DFT results

[DFT (PBEsol)] SrBa3S4 in P4/mmm (remark: without LO-TO splitting): highest phonon wavenumber at q = 0 (without LO–TO splitting) = 246 1/cm
[DFT (r2SCAN)] orthorhombic cadmium diphosphide, uniaxial [010] strain of -1.5%, laterally clamped (remark: without LO-TO splitting): highest phonon wavenumber at q = 0 (without LO–TO splitting) = 469 1/cm; vs measured: unstrained CdP2 (P43212): highest zone-centre phonon 465.7 cm⁻¹ (single crystal, infrared reflectance)
[DFT (r2SCAN)] In2SSe2 in I41md, tetragonal (remark: without LO-TO splitting): highest phonon wavenumber at q = 0 (without LO–TO splitting) = 343 1/cm
[DFT (r2SCAN)] CsCuCdTe2 in Cmme (remark: without LO-TO splitting): highest phonon wavenumber at q = 0 (without LO–TO splitting) = 266 1/cm
[vdW-DF2] GeClBr in C2/m, monoclinic (remark: without LO-TO splitting): highest phonon wavenumber at q = 0 (without LO–TO splitting) = 225 1/cm
[DFT (PBEsol)] ordered Mo0.75W0.25O3 in Cm, monoclinic, pressure: 6 GPa (remark: without LO-TO splitting): highest phonon wavenumber at q = 0 (without LO–TO splitting) = 1047 1/cm
[hybrid DFT (HSE06)] Nb3Zn in Pm-3m, cubic (remark: without LO-TO splitting): highest phonon wavenumber at q = 0 (without LO–TO splitting) = 242 1/cm
[hybrid DFT (HSE06)] chalcopyrite cadmium tin diphosphide, sheared by +3% between the [110] and [001] axes (remark: without LO-TO splitting): highest phonon wavenumber at q = 0 (without LO–TO splitting) = 354 1/cm
[DFT (PBEsol)] Ga4BAs5 in R3m, -1% uniaxial strain along [11-20] (remark: without LO-TO splitting): highest phonon wavenumber at q = 0 (without LO–TO splitting) = 615 1/cm
[DFT (PBEsol)] Al3NP2 in Imm2, at 10 GPa (remark: without LO-TO splitting): highest phonon wavenumber at q = 0 (without LO–TO splitting) = 720 1/cm
[PET-OMat-S (machine-learned potential)] VMo2 in P-3m1, trigonal (remark: without LO-TO splitting): highest phonon wavenumber at q = 0 (without LO–TO splitting) = 249 1/cm
[PBEsol0] RbCrS2 in R3m, rhombohedral, (10-10)-plane biaxial strain: +2%, cell clamped out of plane (remark: without LO-TO splitting): highest phonon wavenumber at q = 0 (without LO–TO splitting) = 346 1/cm
[MACE-MPA-0 (machine-learned potential)] Hf2ZrN in Cmmm, orthorhombic, -1.2% axial strain in the [010] direction (remark: without LO-TO splitting): highest phonon wavenumber at q = 0 (without LO–TO splitting) = 404 1/cm
[DFT (r2SCAN)] W2NiAl3 in R-3m, rhombohedral, -3% axial strain in the [0001] direction (remark: without LO-TO splitting): highest phonon wavenumber at q = 0 (without LO–TO splitting) = 599 1/cm
[HISS+SOC] CsMgAgS2 in Cmme, orthorhombic, (010)-plane biaxial strain: +3%, cell clamped out of plane (remark: without LO-TO splitting): highest phonon wavenumber at q = 0 (without LO–TO splitting) = 374 1/cm
[DFT (r2SCAN)] AgHfSb in P4/nmm, tetragonal (remark: without LO-TO splitting): highest phonon wavenumber at q = 0 (without LO–TO splitting) = 165 1/cm
[DFT (r2SCAN)] L12 Fe3Pt in Pm-3m, cubic, (111) in-plane biaxial strain of -1.5% (remark: without LO-TO splitting): highest phonon wavenumber at q = 0 (without LO–TO splitting) = 284 1/cm
[MACE-MPA-0+D3(BJ) (machine-learned potential)] cinnabar-type mercury(II) selenide in P3221, trigonal (remark: without LO-TO splitting): highest phonon wavenumber at q = 0 (without LO–TO splitting) = 204 1/cm; vs measured: HgSe (F-43m): highest zone-centre phonon 133 cm⁻¹ (90 K, Raman scattering)
[r2SCAN+D3(BJ)] CsBeBrCl2 in Cc, monoclinic, +2.4% axial strain in the [100] direction (remark: without LO-TO splitting): highest phonon wavenumber at q = 0 (without LO–TO splitting) = 597 1/cm
[r2SCAN+rVV10] 1T-platinum(IV) selenide in P-3m1, trigonal (remark: without LO-TO splitting): highest phonon wavenumber at q = 0 (without LO–TO splitting) = 228 1/cm
[DFT (r2SCAN)] SnO2 in C2/m (remark: without LO-TO splitting): highest phonon wavenumber at q = 0 (without LO–TO splitting) = 756 1/cm; vs measured: SnO2 (rutile, P42/mnm): highest zone-centre phonon 776 cm⁻¹ (single crystal, B2g, Raman)
[DFT (r2SCAN)] CsZnTlF4 in I4mm (remark: without LO-TO splitting): highest phonon wavenumber at q = 0 (without LO–TO splitting) = 404 1/cm
[MACE-MPA-0 (machine-learned potential)] Sr4AlGa3O10 in Fmm2, orthorhombic (remark: without LO-TO splitting): highest phonon wavenumber at q = 0 (without LO–TO splitting) = 698 1/cm
[DFT (r2SCAN)] Pd2Cl5F3 in Cm, monoclinic (remark: without LO-TO splitting): highest phonon wavenumber at q = 0 (without LO–TO splitting) = 623 1/cm
[HSE06+D3(BJ)] PtNiSe4 in P2/m, monoclinic (remark: without LO-TO splitting): highest phonon wavenumber at q = 0 (without LO–TO splitting) = 295 1/cm
[DFT (PBEsol)] Zn4SSe2Te in I-42m, tetragonal, -3% axial strain in the [001] direction (remark: without LO-TO splitting): highest phonon wavenumber at q = 0 (without LO–TO splitting) = 300 1/cm
[DFT (PBEsol)] ceria (cerium(IV) oxide) (remark: without LO-TO splitting): highest phonon wavenumber at q = 0 (without LO–TO splitting) = 435 1/cm; vs measured: highest zone-centre phonon 462 cm⁻¹ (cubic fluorite, powder, Raman spectroscopy)
[HSE12s+SOC] LiAg2Si in Fm-3m, cubic, lattice parameters set to LiCu2Si values (remark: without LO-TO splitting): highest phonon wavenumber at q = 0 (without LO–TO splitting) = 482 1/cm
[PET-OMat-S (machine-learned potential)] Si7C in Amm2, on the lattice of Ge7C (remark: without LO-TO splitting): highest phonon wavenumber at q = 0 (without LO–TO splitting) = 523 1/cm
[PET-OMAD-S (machine-learned potential)] TiPdAu in I4mm, -1.5% biaxial strain in the (110) plane, other dimensions held (remark: without LO-TO splitting): highest phonon wavenumber at q = 0 (without LO–TO splitting) = 234 1/cm
[DFT (PBEsol)] BaAu2AgZn2 in P-3m1 (remark: without LO-TO splitting): highest phonon wavenumber at q = 0 (without LO–TO splitting) = 170 1/cm
[PET-MAD-S 1.6 (machine-learned potential)] Zr2Ge in I4/mcm, tetragonal (remark: without LO-TO splitting): highest phonon wavenumber at q = 0 (without LO–TO splitting) = 240 1/cm